Calculated properties

According to r2SCAN+rVV10, NiIrCo2 (F222) has a volume of 12 Å³ per atom.
According to MACE-MPA-0 (machine-learned potential), Zr<sub>4</sub>GeSi (I422) ((100) in-plane biaxial strain of -4.5%) has a volume of 19 Å³ per atom.
According to AM05, InGa<sub>3</sub>PBi<sub>3</sub> (Pmm2) has a volume of 30 Å³ per atom.
According to DFT (r2SCAN), NbRuAs (F-43m) has a volume of 17 Å³ per atom.
According to DFT-PBEsol, CaLaCoGa (F-43m) (remark: not the ground state) has a volume of 22 Å³ per atom.
According to DFT-PBEsol, MoN (molybdenum mononitride) (P6<sub>3</sub>/mmc) (-0.5% [0001] uniaxial strain) has a volume of 10 Å³ per atom. Experimentally, unstrained MoN (P63mc) has a volume of 10.01 Å³/atom (diffraction).
According to hybrid DFT (HSE06), Sr4SbPBr2 (I-4m2, no. 119) (at 4 GPa) has a volume of 31 Å³ per atom.
According to rVV10, Ge<sub>3</sub>H<sub>12</sub>GaN (R3m) has a volume of 12 Å³ per atom.
According to hybrid DFT (HSE06), In<sub>10</sub>PN (P2/m) has a volume of 24 Å³ per atom.
According to hybrid DFT (HSE06), Mg2In2IBr3Cl2 (Fmmm) has a volume of 29 Å³ per atom.
According to DFT-PBEsol, Cu<sub>2</sub>Sn (Fd-3m) has a volume of 15 Å³ per atom.
According to DFT (r2SCAN), Zr3HfZn4 (P4/mmm) has a volume of 18 Å³ per atom.
At the PBE0 level, CeSnO<sub>4</sub> (P4/mmm) shows a volume of 12 Å³ per atom.
According to DFT (r2SCAN), AlB2-type hafnium diboride (P6/mmm) has a volume of 10 Å³ per atom. When it is measured, the volume is 9.90 Å³/atom (diffraction).
At the DFT (r2SCAN) level, Sc8CuRuRh2 (I4/mmm) shows a volume of 20 Å³ per atom.
According to DFT (LDA), CrB-type scandium monosilicide (at p = 2.5 GPa) has a volume of 17 Å³ per atom.
According to CAM-B3LYP, Al<sub>3</sub>NPAs (P3m1) (+1% [1-100] uniaxial strain) has a volume of 18 Å³ per atom.
According to DFT-PBEsol, LiBa<sub>2</sub>AgP<sub>2</sub> (P-6m2) has a volume of 25 Å³ per atom.
At the optB88-vdW level, BiSbSe<sub>3</sub> (P2/m) shows a volume of 29 Å³ per atom.
According to optPBE-vdW, RbKAg2Se2 (P-3m1) has a volume of 29 Å³ per atom.
At the DFT-PBEsol level, Ag<sub>3</sub>InGa<sub>2</sub>Te<sub>6</sub> (C2) shows a volume of 31 Å³ per atom.
At the PET-OMat-S (machine-learned potential) level, Y<sub>2</sub>Cu<sub>2</sub>Sn (Cmmm) shows a volume of 21 Å³ per atom.
At the hybrid DFT (HSE06) level, Sr<sub>6</sub>Ca<sub>2</sub>N<sub>4</sub>Se (R3m) ((0001) in-plane biaxial strain of +1.6%) shows a volume of 27 Å³ per atom.
At the AM05 level, CuAl<sub>4</sub>GaO<sub>8</sub> (R3m) shows a volume of 9 Å³ per atom.
At the hybrid DFT (HSE06) level, IrN2 (P21/c) (+1.2% uniaxial strain along [010]) shows a volume of 9 Å³ per atom.
At the DFT-PBEsol level, Ti<sub>3</sub>ZnN<sub>2</sub> (P6<sub>3</sub>/mmc) shows a volume of 12 Å³ per atom.
At the DFT (r2SCAN) level, Ni3Ag (Pm-3m) shows a volume of 12 Å³ per atom.
At the DFT (r2SCAN) level, Li<sub>2</sub>SnGeSe<sub>3</sub>S (Cm) shows a volume of 24 Å³ per atom.
According to PBEsol+D3(BJ)+U, RbSr<sub>3</sub>ZnPAs<sub>2</sub> (Pmm2) has a volume of 31 Å³ per atom.
According to vdW-DF-cx, ScAgO<sub>2</sub> (P6<sub>3</sub>/mmc) ((0001) in-plane biaxial strain of -1%) has a volume of 13 Å³ per atom.
According to DFT-PBEsol, MgHgS<sub>2</sub> (P-4m2) (at p = 1 GPa) has a volume of 24 Å³ per atom.
At the DFT (r2SCAN) level, SrPtGe<sub>2</sub>Si (I4mm) shows a volume of 20 Å³ per atom.